Calculated properties

tetragonal MgGa2SnN4 (I-42m, #121) | r2SCAN meta-GGA | hydrostatic charge constant (d_h): 0.0 pC/N | maximum shear piezoelectric coefficient: 4.4 pC/N | maximum thickness-shear mode (TSM) coupling k²: 2.6 %
rhombohedral Bi2GeSe4 (R3m, #160) | HSE06 hybrid DFT (remark: without spin-orbit coupling) | calculated E_g: 0.5 eV
monoclinic Pd3Te4 (C2/m, #12) | Eliashberg theory (on r2SCAN's linear response, with PBEsol's spin-orbit correction) | λ⟨ω²⟩ (r2SCAN, with any SOC correction): 64 meV² | Allen-Dynes logarithmic average frequency ω_ln (r2SCAN, any SOC correction included): 9.6 meV
rhombohedral Y2Fe3Al (R-3m, #166) | r2SCAN, from the optical spectrum | free-carrier plasma energy: 2.00 eV
AcCuOS (P4/nmm) | r2SCAN meta-GGA | formation energy from the elements: -2.2 eV atom⁻¹
Sc2ZnN (Cmcm) | r2SCAN meta-GGA | formation energy from the elements: -1.2 eV atom⁻¹
SrDy2O4 (Pnma), (001) surface | r2SCAN meta-GGA | E_surf: 1.0 J m-2
cubic Hf2PtCu (Fm-3m, #225) | r2SCAN meta-GGA | shear elastic modulus: 31 GPa | Young's modulus of elasticity: 87 GPa
tetragonal TlY5Te4 (I4/m, #87) | DFT (PBEsol) | ρ(300 K): 40 μΩ-cm
cubic Nd2Ga7 (Fm-3m, #225) | r2SCAN meta-GGA | volume: 21 Å^3/atom
Nd2O3 (Ia-3) | r2SCANh | volume: 17 Å^3/atom [experiment: volume 16.97 Å³/atom (diffraction)]
CaBi2Se4 (R-3m) | G₀W₀@r2SCAN (with r2SCAN's spin-orbit coupling added) | calculated lowest direct G₀W₀ quasiparticle gap including SOC: 1.00 eV | calculated G₀W₀+SOC gap difference E_g(direct) − E_g(fundamental): 0.00 eV